Calculated properties

When Rb2VO(P2O7) (P212121) is measured, the volume is 16.04 Å³/atom (diffraction). With r2SCAN+U, we obtain for Rb2VO(P2O7) (space group P212121) a volume of 16.1 Å³ per atom.
With r²SCAN, we obtain for Rh2CuZn8 (space group #71) a volume of 13.8 Å³ per atom.
Calculations on SbAsP2 (space group R3m) with r2SCAN+rVV10 yield a volume of 22.4 Å³ per atom.
Calculations on LaAgSe2 (space group #166) with r2SCAN+rVV10 yield a volume of 25.6 Å³ per atom.
Calculations on Ca6PtAg5 (space group #65) with r²SCAN yield a volume of 24.2 Å³ per atom.
Calculations on C13H22B2N2Zn (space group #2) with r2SCAN+rVV10 yield a volume of 8.7 Å³ per atom.
Calculations on CeInSn2Br8 (space group #10) with r2SCAN+U yield a volume of 37.5 Å³ per atom.
With r²SCAN, we obtain for Hf4TiCu (space group P4/mmm) a volume of 19.8 Å³ per atom.
With r²SCAN, we obtain for RbH2AsO3Se (space group #8) a volume of 17.0 Å³ per atom.
With r2SCAN+rVV10, we obtain for CrSnS3 (space group #11) a volume of 20.4 Å³ per atom.
With r2SCAN+rVV10, we obtain for CsGdTeS (space group #187) a volume of 33.9 Å³ per atom.
With r2SCAN+U, we obtain for Cs2BaCu2F7 (space group #139) a volume of 17.1 Å³ per atom.
In experiments on Cs2PO3F (Pnma), the volume is 20.65 Å³/atom (100 K, diffraction). Calculations on Cs2PO3F (space group Pnma) with r²SCAN yield a volume of 20.9 Å³ per atom.
In experiments on SiP (Cmc21), the volume is 20.64 Å³/atom (293 K, diffraction). Calculations on SiP (space group #12) with r2SCAN+rVV10 yield a volume of 20.7 Å³ per atom.
With r²SCAN, we obtain for Nb2CrSi2 (space group #127) a volume of 15.1 Å³ per atom.
Calculations on La2Pd3GaSn4 (space group P-4m2) with r²SCAN yield a volume of 22.9 Å³ per atom.
With r²SCAN, we obtain for Pd4Pt5Al4 (space group #87) a volume of 14.6 Å³ per atom.
Calculations on Rb3SnS3 (space group #12) with r2SCAN+rVV10 yield a volume of 33.0 Å³ per atom.
Calculations on Au6Zn5Al (space group C2/m) with r²SCAN yield a volume of 15.7 Å³ per atom.
With r²SCAN, we obtain for NbIrP (space group #189) a volume of 14.5 Å³ per atom.
With r2SCAN+rVV10, we obtain for C24H34N2O2Si2 (space group #2) a volume of 8.9 Å³ per atom.
With r²SCAN, we obtain for BaSr2Pt9 (space group R-3m) a volume of 19.6 Å³ per atom.
As measured, NaGeTaO5 (C2/c) has a volume of 12.84 Å³/atom (diffraction). Calculations on NaGeTaO5 (space group #15) with r²SCAN yield a volume of 12.8 Å³ per atom.
With r2SCAN+rVV10, we obtain for Na2CeHfSe4 (space group #10) a volume of 24.5 Å³ per atom.